## NaAlP2S6 (C2)
rVV10 results
compression modulus: 31 GPa

## SrAg5 (F-43m)
HSE06 results
mean atomic volume: 21.6 A^3/atom
lab value: SrAg5 (P6/mmm): volume = 21.47 Å³/atom (diffraction)

## MnPt3Ga2 (P-3m1)
PBEsol results
remark: not the ground state; without LO-TO splitting
highest-frequency Γ mode without LO–TO splitting: 227 1/cm

## HfRh2Zn (P4/mmm)
PET-MAD-S 1.6 (machine-learned potential) results
remark: without LO-TO splitting
highest-frequency Γ mode without LO–TO splitting: 215 1/cm

## SrCd2Al3 (P6/mmm)
LDA results
formation enthalpy: -0.16 eV/atom

## GaAl2N3 (Imm2)
HSE06+BSE results
n(589 nm) with excitonic effects: 2.288
lab value: GaAl2N3 (alloy, P63mc): refractive index = 2.211 (film, along c, prism coupling at 632.8 nm)

## LaAuS2 (P21/m), +3.6% uniaxial strain along [100]
PBEsol+D3 results
computed smallest direct gap: 1.260 eV

## AgHg2InSe2S2 (Fmm2)
HSE06 results
computed VBM–CBM gap: 0.67 eV

## ordered InSn0.5Ge0.5Se2 (P2/m)
MACE-MPA-0 (machine-learned potential) results
isotropic shear modulus μ (Hill approximation): 18.04 GPa
isotropic Young's modulus in the Voigt–Reuss–Hill (VRH) scheme: 48.05 GPa
Voigt-Reuss-Hill Poisson ratio ν_VRH: 0.332
longitudinal wave velocity of the polycrystalline aggregate: 3.472 km/s
aggregate shear-wave velocity V_S: 1.742 km/s
Debye temperature Θ_D from the average sound velocity: 197.0 K

## GaGe (P4/nmm)
HSE06 results
computed VBM–CBM gap: 0.00 eV

## vanadium diarsenide (VAs2) (P6422)
HSE06 results
computed VBM–CBM gap: 0.00 eV

## Ag3CuAl2 (P3m1)
HSE06 results
mean atomic volume: 16.3 A^3/atom